How well do first-principles methods describe C6H18O6OsP3S6 (C2/c)?

Volume: calculated: r²SCAN+rVV10 11.86 Å³/atom | measured: 12.77 Å³/atom (298 K, diffraction)